Calculated properties

crystal	symmetry	case	method	remark	result	observed
Gd2Si2O7	C2/m	at 20 GPa	PET-OMat-S (machine-learned potential)	-	mean atomic volume 11.8 Å³/atom	Gd2Si2O7 (P-1) at ambient pressure: volume = 12.29 Å³/atom (diffraction)
LaNiO2	P4/mmm	-2.4% biaxial strain in the (001) plane	PBEsol	-	DOS within ~0.2 eV of EF 0.317 states/eV per atom; average vF 5.080 10⁵ m/s; maximum local spin moment 0.083 Bohr magnetons; energy relative to the unstrained structure 20.50 meV per atom; mean in-plane stress σ∥ (positive = tensile) -10.97 GPa; near-EF spin polarization -5.02 %	-
Ti2Ag2C	R-3m	-	LAK	-	theoretical VBM–CBM gap 0.00 eV	-
Ba5O15Ta4	P-3m1, no. 164	uniaxial [1-100] strain of +1.6%, laterally clamped	r2SCAN	-	energy relative to the unstrained structure 2.769 meV per atom; applied uniaxial stress (σ > 0 for tension) 3.766 GPa	-
CoGeTi	P-6m2, no. 187	-	SCAN+rVV10	-	DOS within ~0.4 eV of EF 0.586 states/eV per atom; near-EF spin polarization 11.14 %; maximum local spin moment 0.801 Bohr magnetons	-
Al2HfTi	P4/mmm, no. 123	+4.5% shear deformation between [001] and [110]	WC+SOC	-	DOS within ~0.2 eV of EF 0.841 states/eV per atom; average vF 3.907 10⁵ m/s	-
CrPb4	Im-3m, no. 229	-	AM05	not the ground state	mean atomic volume 28.4 Å³/atom	-
CoMo2NiTi8	I4/mmm, no. 139	-	LDA	doubtful: it includes the strain energy of another functional's geometry	formation energy -0.16 eV/atom	-